DFT results

compound & space group & case & functional & remark & result & lab value \\
\hline
orthorhombic lithium manganese dioxide & Fddd, orthorhombic & - & PBEsol & - & largest spin moment on one atom 3.427 μB & LiMnO2 (Pmmn): ordered moment 3.69 μB (for Mn, at 11 K, by neutron diffraction, on a powder) \\
rhombohedral GeCrTe3 & R-3, rhombohedral & 2D sheet, 2 layers thick & LDA+U & - & largest spin moment on one atom 3.358 μB & - \\
Cr2I2ClBr3 & - & 2D sheet & HSE06 & - & largest spin moment on one atom 3.100 μB & - \\
hexagonal cesium vanadium bromide (CsVBr3) & P63/mmc, hexagonal & - & PBEsol & not the ground state & largest spin moment on one atom 2.472 μB & ordered moment 1.87 μB (CsNiCl3 type, for V, neutron diffraction) \\
tetragonal copper chromium aluminum telluride (CuCr4AlTe8) & I-4m2, tetragonal & - & AM05+U & doubtful: the moment doesn't fit the electron count, so bands are partly filled on this k-mesh & largest spin moment on one atom 3.403 μB & - \\
tetragonal zinc thiochromite & I41/amd, tetragonal & - & PBE & - & largest spin moment on one atom 2.893 μB & - \\
orthorhombic Co-Au-In compound CoAuIn2 & Cmmm, orthorhombic & - & r2SCAN & doubtful & largest spin moment on one atom 1.716 μB & - \\
tetragonal sodium iridium oxide (Na4IrO4) & I4/m, tetragonal & (001) face, d_slab = 7.1 Å & PBE & doubtful & largest spin moment on one atom 1.658 μB; density of states within about 0.2 eV of the Fermi level 0.596 states/eV per atom; spin polarisation near the Fermi level 5.76 % & - \\
BiI3-type vanadium tribromide & - & 2D sheet, 2 layers thick & rev-vdW-DF2 & - & largest spin moment on one atom 1.914 μB & - \\
monoclinic GeSi7 & Pm, monoclinic & neutral Ge monovacancy, 32-site supercell & r2SCAN & - & largest spin moment on one atom 0.222 μB & - \\
tetragonal hafnium vanadium oxide (HfVO4) & P-421m, tetragonal & (100) face, d_slab = 9.3 Å & PBEsol & - & largest spin moment on one atom 1.042 μB & - \\
monoclinic Ge3SiO8 & C2, monoclinic & neutral Ge monovacancy (site 2 of 2), 24-site supercell & r2SCAN & doubtful & largest spin moment on one atom 0.837 μB & - \\
spinel CdCr2Se4 & Fd-3m & - & LDA & - & largest spin moment on one atom 2.787 μB & - \\
Al3N2P & Imm2 & neutral P vacancy, 30-atom cell & PBE & - & largest spin moment on one atom 0.040 μB & - \\
CuSO4 & Cmcm & - & PBEsol & - & largest spin moment on one atom 0.650 μB & CuSO4 (Pnma): ordered moment 0.83 μB (for Cu, 4.2 K) \\
tetragonal Li6VBr7Cl & I4mm, tetragonal & - & r2SCAN & - & largest spin moment on one atom 2.658 μB; energy of mixing from Li6VCl8 and Li6VBr8 in the Fm-3m structure 4.125 meV/atom & - \\
Fe2CoNiB2 & Fmm2 & (110) surface, 3.5 Å film & LDA & doubtful & largest spin moment on one atom 2.285 μB & - \\
monoclinic cobalt(II) metavanadate & C2/m, monoclinic & neutral F interstitial, 27-site supercell & PBEsol & - & largest spin moment on one atom 2.494 μB & - \\
orthorhombic hafnium titanium vanadium oxide (HfTi2VO8) & Cmm2, orthorhombic & - & HSE06 & - & largest spin moment on one atom 0.807 μB & - \\
monoclinic H2CoO2 & C2/m, monoclinic & - & r²SCAN+rVV10 & - & largest spin moment on one atom 2.597 μB & - \\
tetragonal hafnium zirconate & P-4m2, tetragonal & neutral Hf monovacancy, 24-site supercell & PBEsol & doubtful & largest spin moment on one atom 0.402 μB & - \\
monoclinic Ba4ICl7 & Pm, monoclinic & neutral H interstitial, 24-site supercell & LDA & doubtful: differences from other cells or methods may come from unequal k-meshes, smearings or other settings & largest spin moment on one atom 0.559 μB & - \\
tetragonal vanadyl molybdate & P4/n, tetragonal & 2D sheet, 2 layers thick & HSE06 & - & largest spin moment on one atom 0.684 μB & - \\
rhombohedral manganese zinc telluride (MnZnTe2) & R3m, rhombohedral & (11-20) face, d_slab = 6.5 Å & PBE & not the ground state & largest spin moment on one atom 4.556 μB & - \\
rhombohedral potassium zinc phosphide (K4ZnP2) & R-3m, rhombohedral & P-site Si, 1 in every 8 substituted & PBE & - & largest spin moment on one atom 0.567 μB & - \\
trigonal gadolinium oxyselenide & P-3m1, trigonal & - & PBE & - & largest spin moment on one atom 6.770 μB & - \\
TiVO3 & R3c & - & rSCAN & not the ground state & largest spin moment on one atom 2.283 μB & - \\
rutile titanium(IV) oxide & P42/mnm, tetragonal & O-site N, 1 in every 16 substituted & PBE+U & - & largest spin moment on one atom 0.642 μB & - \\
tetragonal titanium vanadium oxide (TiVO4) & P-421m, tetragonal & (100) face, d_slab = 9.1 Å & r2SCAN & - & largest spin moment on one atom 1.465 μB & - \\
hexagonal Gd2O3 & P-3m1 & (0001) surface, 17.5 Å film & LDA+U & - & largest spin moment on one atom 6.862 μB & - \\
V2Cl3Br3 & - & 2D sheet & WC & - & largest spin moment on one atom 1.958 μB & - \\
monoclinic MnSbSe2I & C2/m, monoclinic & - & PBEsol & - & largest spin moment on one atom 4.248 μB & - \\